First-principles data

According to GW (G0W0 from r2SCAN), Mg$_2$SnSi$_2$O$_8$ (C2/m) (lattice fixed to that of Mg$_2$SnGe$_2$O$_8$) has a theoretical direct band gap of 5.956 eV.

According to PBEsol+D3, CdGePAs (I2$_1$2$_1$2$_1$) has a theoretical direct band gap of 0.218 eV.

At the HSE06@PBE level, CsLuCdSe$_3$ (Cmcm) shows a theoretical direct band gap of 2.979 eV.

At the HISS+SOC level, KNa$_4$I$_5$ (Immm) shows a theoretical direct band gap of 4.622 eV.

At the WC level, B$_2$PN (I-42d) shows a theoretical direct band gap of 2.264 eV.

According to HSE06, Ga2Al2NP3 (P3m1) (+3% uniaxial strain along [0001]) has a theoretical direct band gap of 0.632 eV, an elastic strain energy of 8.936 meV per atom and a uniaxial stress (tension positive) of 5.615 GPa.

At the LC-ωPBE level, NaHSe (P4/nmm) (on the lattice of NaHS) shows a theoretical direct band gap of 8.646 eV and a median optical transition energy E$_{med}$ of 13.31 eV.

Experiment gives ZrS3 (P21/m) a smallest direct gap of 2.57 eV (ZrSe3 type, single crystal, E perpendicular to b, optical absorption). At the LDA level, ZrS3 (P21/m) shows a theoretical direct band gap of 1.036 eV.

At the LC-ωPBE level, LuScCu$_2$O$_2$Se$_2$ (P4mm) (at p = 10 GPa) shows a theoretical direct band gap of 7.574 eV.

At the DD-r2SCANH level, LiBiO$_2$ (P2$_1$/m) shows a theoretical direct band gap of 3.933 eV.

As measured, BeO (wurtzite, P63mc) has a band gap of 10.6 eV. According to GW (G0W0 from PBE), zinc blende BeO has a theoretical direct band gap of 10.33 eV.

According to HSE03, GeN (Pnnm) has a theoretical direct band gap of 1.654 eV.

According to HSE06+D3, C$_6$H$_8$N$_{10}$O$_{10}$ (P-1) ((010) in-plane biaxial strain of +0.8%) has a theoretical direct band gap of 3.619 eV, an elastic strain energy of -0.117 meV per atom and a mean in-plane stress σ$_∥$ (positive = tensile) of 0.327 GPa.

In the lab, LaF3 (P-3c1) shows a band gap of 9.7 eV. At the HSE06 level, LaF$_3$ (P6$_3$/mmc) shows a theoretical direct band gap of 9.579 eV.

At the PBEsol level, SnBi$_2$ZrO$_6$ (R3) (shear strain of +1.5% between the [0001] and [1-100] directions) shows a theoretical direct band gap of 1.725 eV.

At the HSE06 level, Pb$_5$SnSe$_6$ (P-3m1) ((11-20) plane strained biaxially by +3%, remaining dimensions unchanged) shows a theoretical direct band gap of 0.757 eV and a mean in-plane stress σ$_∥$ (positive = tensile) of 3.155 GPa.

According to HSE06+D3, C8H2F4Se4 (C2/m) (at 4.5 GPa) has a theoretical direct band gap of 2.181 eV.

At the HSE06+D3 level, C18H4F4N4S4 (P-1) (at 2 GPa) shows a theoretical direct band gap of 1.780 eV and a directional harmonic mean hole mass ⟨1/m$_h$*⟩⁻¹ of 0.697 mₑ.

At the r2SCAN level, Na$_4$SnPb$_3$Br$_{12}$ (I4/m) shows a theoretical direct band gap of 1.973 eV.

According to HSE06, Mn6Te5S (R3) (+0.8% uniaxial strain along [11-20]) has a theoretical direct band gap of 1.678 eV, a largest single-site spin moment (m$_{max}$) of 4.550 μ_B, an elastic strain energy of 0.321 meV per atom and a uniaxial stress (tension positive) of 0.532 GPa.

According to N12-SX, Sr4Ca2SnGeSe8 (C2/m) has a theoretical direct band gap of 2.394 eV.

At the r2SCAN0 level, TaNb$_2$PO$_{10}$ (Cm) (at p = 8 GPa) shows a theoretical direct band gap of 4.968 eV.

At the r2SCANh level, Sc3Ga2N5 (I-4m2) shows a theoretical direct band gap of 3.149 eV.

According to r2SCAN+D3(BJ), Na$_4$SrTe$_2$F$_2$ (P4/mmm) (at p = 4 GPa) has a theoretical direct band gap of 0.617 eV.